Calculated properties

- ordered Hf0.5Zr0.5O2 [P21212]: HSE06 hybrid DFT theoretical least direct gap 6.11 eV, theoretical band gap with spin-orbit coupling 6.10 eV, density 7.49 g/cm³, energy above competing phases 29 meV/atom
- GdPdCd [P-62m]: r2SCAN meta-GGA density 9.47 g/cm³, energy above competing phases -8 meV/atom, cohesive energy 3.75 eV/atom, states at Fermi level 0.60 per eV per atom
- KBa3Mg8P8O32 [P-1]: r²SCAN0 formation energy -2.9 eV per atom
- BiInTi6 (211) [Pm-3]: r2SCAN meta-GGA work function 3.7 eV
- Lu(SeO3)F [P21/c]: an estimate of Ce³⁺'s light (r²SCAN+U ΔSCF and a learned potential's force constants, scaled to measurement) estimated energy of Ce³⁺'s 5d-4f emission 3.53 eV
- CoBaSi2 [Cmcm]: r2SCAN meta-GGA largest atomic moment 1.33 μB, magnetisation 0.00 T, size of the spin polarisation at Fermi level 0.00 %, lead of parallel spins over the best other order -30 meV per magnetic atom
- InRh2Y2 [P4/mbm]: r2SCAN meta-GGA volume 21 Å³ per atom
- SrTa4O11 [P6322]: HSE06 hybrid DFT theoretical least direct gap 5.21 eV
- Heusler CuAuZn2 [Fm-3m], (111) surface: DFT (PBEsol) surface energy 1.3 J/m²
- Th3AsN3 (11-20) [R3m]: r²SCAN+rVV10 (remark: a learned potential puts a cut that couldn't be used 0.26 J/m² lower) semilocal ionisation energy 3.39 eV, semilocal electron affinity 2.15 eV
- δ-PbRbI3: r²SCAN+rVV10 volume 43 Å³ per atom
- MnP-type CrP: DFT (PBEsol) theoretical band gap 0.0 eV
- AgYSb2 (113) [P4/nmm]: r2SCAN meta-GGA surface energy 0.8 J/m²
- VFe2Si [Fm-3m]: r2SCAN meta-GGA volume 11 Å³ per atom; vs measured: volume 11.15 Å³/atom (diffraction)
- Hf3GaC2 [P63/mmc]: r2SCAN meta-GGA bulk modulus 170 GPa
- BaI2·2H2O [C2/c]: HSE06 hybrid DFT theoretical band gap 4.8 eV
- Au2SnF8 [P-1]: HSE06 hybrid DFT theoretical least direct gap 3.17 eV, theoretical band gap with spin-orbit coupling 3.04 eV
- AgBiS2 [R-3m]: r2SCAN meta-GGA distance from the electrons' edge to the other spin's 0.00 eV, electrons' distance to the next band at their edge 1.95 eV, holes' least distance to the next band, among the states near their edge 0.60 eV, hole mass in the lightest direction 0.30 mₑ, hole mass in the heaviest direction 0.35 mₑ, distance from the holes' edge to the other spin's 0.00 eV
- Ca7PdF16 [R-3m], (10-11) surface: r2SCAN meta-GGA surface energy 0.5 J/m²
- KSbO3 [Fd-3m], (331) surface: r²SCAN+rVV10 (remark: perhaps lowered by a distortion) surface energy 1.5 J/m²
- SrGeSe2 [P21/c]: r²SCAN+rVV10 density 4.71 g/cm³, energy above competing phases 90 meV/atom, cohesive energy 4.10 eV/atom
- Y15TiGe16O56 [Cm]: r2SCAN meta-GGA (remark: the magnetic order is undecided) largest atomic moment 0.68 μB, magnetisation 0.01 T
- Cs2PbTe3 [C2/m], (201) surface: r²SCAN+rVV10 (remark: perhaps lowered by a distortion) surface energy 0.2 J/m²
- Al5Fe [I4/mcm]: r2SCAN meta-GGA spin polarisation of the current, negative for the minority spin 0.00 %, lowest plasma frequency of any direction 2.43 eV, highest plasma frequency of any direction 3.11 eV, resistivity times mean free path 27.1 10⁻¹⁶ Ω m², resistivity times mean free path, along the best axis 22.6 10⁻¹⁶ Ω m², resistivity times mean free path, along the worst axis 30.1 10⁻¹⁶ Ω m²
- PdPt8 [I4/mmm], (411) surface: r2SCAN meta-GGA surface energy 1.9 J/m²
- hexagonal ZrO (11-20) [P-62m]: DFT (PBEsol) surface energy 1.7 J/m²
- W2CuSmO8 [P-1]: r2SCAN meta-GGA bulk modulus 104 GPa
- Ga2BiS4 [P4/nnc]: r2SCAN meta-GGA formation energy -0.7 eV per atom
- AgAsO3 [R-3]: HSE06 hybrid DFT theoretical least direct gap 2.21 eV
- wurtzite InP (11-20): r²SCAN+rVV10 surface energy 0.8 J/m²; vs measured: InP (F-43m): surface energy 0.86 J/m² ((110) face, fracture surface energy)
- La2Rh2Zn [C2/c]: r2SCAN meta-GGA theoretical band gap 0.0 eV
- Pt2MnSc [Fm-3m]: r2SCAN meta-GGA density 12.40 g/cm³, energy above competing phases 50 meV/atom, cohesive energy 5.64 eV/atom, states at Fermi level 0.46 per eV per atom